Simulation summary

[PBE+U] Pb₃Co₂Si₄O₁₄ [No. 5]: lattice constant a = 14.68 Å, lattice constant b = 8.698 Å, lattice constant c = 4.664 Å, β of the conventional cell = 90.50 °
[vdW-DF-cx] TiO₂-II [No. 60]: volume = 10 Å³/atom; vs experiment: TiO2 (P42/mnm): volume 10.41 Å³/atom (diffraction)
[MACE-MPA-0 (machine-learned potential)] BaHfS₂ [No. 160]: elastic constant C44 = 9.45 GPa, Poisson's ratio (Hill average) = 0.433
[PET-OMat-S (machine-learned potential)] Ga2AlPAs2 [Imm2]: lowest optical phonon at the zone centre (negative if imaginary) = 75.80 cm⁻¹
[PBE+D3(BJ)] WHfSSe₃ [No. 156]: volume = 21 Å³/atom
[DFT (LDA)] cubic BAs: shear modulus (Hill average) = 132.6 GPa, Young's modulus (Hill average) = 306.0 GPa, Poisson's ratio (Hill average) = 0.154; vs experiment: shear modulus 128 GPa (cubic), Young's modulus 388 GPa (cubic, single crystal), Poisson's ratio 0.22 (cubic)
[r²SCAN+D3(BJ)] AlBAs₂ [No. 160]: bulk modulus = 94 GPa
[DFT-PBEsol] SrPbTi2O6 [P4/mmm], +2.25% biaxial strain in the (001) plane, other dimensions held: lowest optical phonon at the zone centre (negative if imaginary) = -216.6 cm⁻¹
[AM05] Ge2CO6 [C222]: volume = 13 Å³/atom
[DFT (r2SCAN)] InGa2AlSb4 [Pmm2], -2.4% biaxial strain in the (001) plane, other dimensions held: mean distance to the nearest neighbour = 2.645 Å, shortest distance from Ga to its first shell of neighbours = 2.623 Å, longest distance from Ga to its first shell of neighbours = 2.632 Å
[DFT (r2SCAN)] α-quartz SiO2 [P3221]: mean electron mass = 0.50 m_e; vs experiment: SiO2 (amorphous): electron mass 0.5 m_e (film, tunnelling effective mass, thermally grown thin oxide, Fowler-Nordheim tunnelling)
[DFT (LDA)] Sc₃GaO₆ [No. 146]: mean electron mass = 1.75 m_e
[DFT-PBEsol] scheelite-type SmAsO₄, -2.4% [100] uniaxial strain: net moment = 0.8 μB/atom
[Stillinger-Weber (force field)] Cd₅S₄Se [No. 160], at 4 GPa: volume = 24 Å³/atom
[DFT-PBE] Ba2SrTi3O9 [Pmm2], +2% uniaxial strain along [010]: volume = 13 Å³/atom
[PBE+D3(BJ)] HfSe₂ [No. 14]: lattice constant a = 6.237 Å, lattice constant b = 6.702 Å, lattice constant c = 6.470 Å, density = 8.338 g/cm³, mean distance to the nearest neighbour = 2.666 Å, β of the conventional cell = 97.72 °; vs experiment: HfSe2 (P-3m1): density 7.46 g/cm³